First-principles data

[PBEsol] TiZr3Ni4 [Pmmm, orthorhombic]: heat of formation = -0.36 eV/atom
[HSE06+D3] CH3N3O2S [P-1, triclinic]: cell length a = 5.679 Å, b lattice parameter = 5.941 Å, c-axis length = 7.617 Å, crystal density = 1.761 g/cm³, mean NN distance = 1.210 Å, shortest C–neighbor distance in the first coordination shell = 1.088 Å; vs observed: a = 5.624, b = 5.95, c = 7.633 Å (single crystal, 120 K, single-crystal X-ray diffraction, on the paper's own axes)
[LDA] RuIr8 [I4/mmm, tetragonal]: density of states within about 0.2 eV of the Fermi energy = 0.856 states/eV per atom
[r²SCAN] ScAgGa [P-62m]: density of states within about 0.2 eV of the Fermi energy = 0.372 states/eV per atom
[PBEsol] tetragonal strontium stannate [I4/mcm, tetragonal], uniaxial [110] strain of -2.4%: electron effective mass = 0.30 m_e
[PBEsol] Y2AuZn [Fm-3m]: compression modulus = 82 GPa
[PBEsol] Zr5O8 [R-3m, rhombohedral]: mean atomic volume = 13.1 Å³/atom
[PBEsol] Al4BAs5 [I-4m2, tetragonal]: mean atomic volume = 20.9 Å³/atom
[r²SCAN] La2Mg6SiGe [Amm2]: heat of formation = -0.36 eV/atom
[r²SCAN] K2LiGaF6 [Fm-3m, cubic]: electron effective mass = 0.69 m_e
[r²SCAN] TlPbCl3 (thallium lead trichloride) [Pnma, orthorhombic], lattice fixed to that of TlPbBr3: mean NN distance = 3.022 Å, mean first-shell distance at the Cl site = 3.428 Å
[LDA] MnCo3Pt2Ni2 [P-4m2, tetragonal]: compression modulus = 219 GPa
[PET-OMat-S (machine-learned potential)] α-WB [I41/amd]: G_H = 172.6 GPa, polycrystalline Young's modulus (Hill) = 441.9 GPa, elastic stiffness c11 = 531.2 GPa, elastic stiffness c12 = 229.4 GPa, elastic stiffness c13 = 241.1 GPa, elastic stiffness c33 = 534.0 GPa; vs observed: WB (β, orthorhombic Bf CrB-type, Cmcm): Young's modulus = 608 GPa
[MACE-MPA-0 (machine-learned potential)] YTaN2O [P21/c, monoclinic]: mean atomic volume = 12.8 Å³/atom
[r²SCAN] Pd5AuIn4 [P4/mmm, tetragonal], +3% biaxial (100) strain at constant perpendicular cell length: density of states within about 0.2 eV of the Fermi energy = 0.350 states/eV per atom, E_strain = 25.00 meV per atom, mean in-plane stress σ_∥ (positive = tensile) = 7.245 GPa
[evGW0@PBEsol] RuO4 (ruthenium tetroxide) [C2/c, monoclinic]: calculated energy band gap = 5.20 eV